crystal, symmetry, system, functional, remark, result, experiment
ScCsCl3, Pm-3m, -, PBEsol, -, E_f -2.0 eV/atom, -
ZrSnSe4, C2/m, "sheet, 4 layers", PBE+D3(BJ), -, "near-Fermi-level density of states (DOS, window half-width ≈ 0.2 eV) 0.258 states/eV per atom", -
CdHgTe2, P4/mmm, -, PBE, -, "near-Fermi-level density of states (DOS, window half-width ≈ 0.4 eV) 0.409 states/eV per atom", -
titanium monosilicide (TiSi), Cmmm, "(100)-oriented surface, slab thickness = 7.2 Å", SevenNet-l3i5 (machine-learned potential), -, surface energy γ 1.4 J/m2, -
A-type lanthana, -, "(0001)-oriented surface, slab thickness = 6.0 Å", PBEsol+D3(BJ)+SOC, -, electron affinity 1.8 eV, La2O3 (P-3m1): electron affinity 1.9 eV
LuGa3, Pm-3m, "neutral Ga vacancy, 32-atom cell", PBEsol+D3(BJ), doubtful, "near-Fermi-level density of states (DOS, window half-width ≈ 0.4 eV) 0.372 states/eV per atom", -
ordered Sc0.75Al0.25N, R-3m, "(11-20)-oriented surface, slab thickness = 7.8 Å", HSE06, -, calculated band gap Eg 1.3 eV, -
HfZr3C2N2, C2, -, r²SCAN+rVV10, -, calculated band gap Eg 0.0 eV, -
PbInTe2, R-3m, "substitutional Cl on the Te site (Cl_Te), dopant: Cl, 12.5%", RPBE, -, "near-Fermi-level density of states (DOS, window half-width ≈ 0.4 eV) 0.430 states/eV per atom", -
chalcopyrite ZnSnP2, I-42d, "Bi substituting for Sn, 1 in 8", r2SCAN, -, energy of substitution 1.5 eV, -
ordered Sn0.125Si0.875, R3, "neutral Sn vacancy (V_Sn), 32 atoms per supercell", PBE, doubtful, net spin magnetic moment per cell 0.003 Bohr magnetons, -
ordered Hf0.5Ti0.5NBr0.5Cl0.5, Pm, -, optB88-vdW, -, ΔE_mix vs. P21/m HfTiN2Cl2 and P21/m HfTiN2Br2 2.083 meV per atom, -
Pd3Pt2, Immm, "(001)-oriented surface, slab thickness = 20.9 Å", PBE, -, average nearest-neighbor distance ⟨dNN⟩ 2.758 Å; vertical distance between the film's topmost and bottommost nuclei 19.34 Å; shortest interatomic contact 2.722 Å, -
GeSiO4, I-4, "neutral O vacancy, 30-atom cell, from the pure elements", LDA, doubtful: it includes the strain energy of another functional's geometry, E_f 4.2 eV, -
CaBe2Ge2-type Ni2LaAs2, -, -, rSCAN, -, "near-Fermi-level density of states (DOS, window half-width ≈ 0.4 eV) 0.461 states/eV per atom", -
MoW2Si6, C2/m, "(100)-oriented surface, slab thickness = 15.6 Å", RPBE, -, "near-Fermi-level density of states (DOS, window half-width ≈ 0.2 eV) 0.312 states/eV per atom", -
ordered Mg0.5Zn0.5O, R-3m, "(11-20)-oriented surface, slab thickness = 4.5 Å", PBE, -, electron affinity 4.1 eV, -
Sn3Si8Ge, P31m, "neutral Ge-on-Si antisite (next to 1 Ge, 2 Si and 1 Sn), 36-atom cell", r2SCAN, -, mean radial shift ⟨Δr⟩ of the defect's first neighbours (negative if inward) 0.037 Å; maximum displacement of a host atom from its unrelaxed position 0.040 Å, -
boron nitride (BN), P-6m2, "free-standing 2D crystal, 2-layer stack", PBE0, doubtful, E_vac − E_VBM 7.0 eV, -
Ti3HfCN3, R3m, "Zr substituting for Hf, 1 in 4", PBEsol, -, energy of substitution 0.0 eV, -
ordered In0.25Ga0.75P0.5Sb0.5, Fmm2, -, PBEsol, -, average volume per atom 25 Å^3/atom, -
Sb2Se2Te, -, "neutral Se vacancy (V_Se) (3-fold site) in a sheet, +1.5% in-plane biaxial strain, 35-atom supercell", revPBE, doubtful, electron affinity 4.0 eV, -
ordered Mg0.5Cd0.5, P3m1, -, PBE, -, a-axis lattice constant 3.228 Å; unit cell dimension c 14.87 Å, -
Pd2PtAu2Ag, Amm2, -, PBEsol, -, mass per unit volume 15.99 g/cm^3; average nearest-neighbor distance ⟨dNN⟩ 2.779 Å; a-axis lattice constant 4.679 Å; unit-cell edge length b 2.780 Å; unit cell dimension c 14.53 Å; avg. distance from Pt to its 12 NNs 2.810 Å, -
romarchite (stannous oxide), -, "free-standing 2D crystal, 1 monolayer", rev-vdW-DF2, -, electron affinity 2.6 eV, "SnO (P4/nmm): electron affinity 3.8 eV (printed film about 4 nm thick, UPS)"
LaMn2Si2, I4/mmm, "(101) surface, 3.8 Å film", PBE, -, vacuum work function 4.6 eV, -
WSiC2, P63mc, "neutral W-on-Si antisite (W_Si), 32-atom supercell, referenced to the pure elements", SevenNet-0 (machine-learned potential), -, E_f 1.1 eV, -
CuNa2F4, P21/c, -, vdW-DF-C09, -, magnetic moment per atom 0.1 μ_B/atom, -
tantala (Ta2O5), Pmmn, -, LAK, -, "calculated direct gap Eg,dir 3.495 eV", "Ta2O5 (Amm2): band gap 4.0 eV (powder, diffuse reflectance)"
barium manganite (BaMnO3), Pm-3m, "neutral interstitial O (O_i), 40 atoms per supercell", r²SCAN0, -, calculated largest spacing between adjacent energy levels near the Fermi level 2.421 eV; calculated ε(lowest unoccupied) − ε(highest occupied) 2.421 eV; net spin magnetic moment per cell 0.000 Bohr magnetons; largest single-site spin moment (m_max) 2.599 Bohr magnetons, -
3R-molybdenum diselenide, R3m, "free-standing 2D crystal, 2-layer stack", LDA, doubtful, E_vac − E_VBM 5.3 eV, -
cubic indium(III) oxide, -, "neutral In vacancy (V_In) (site 2 of 2), 40-atom cell, In-rich growth conditions", LDA, doubtful: it includes the strain energy of another functional's geometry, E_f 9.4 eV, -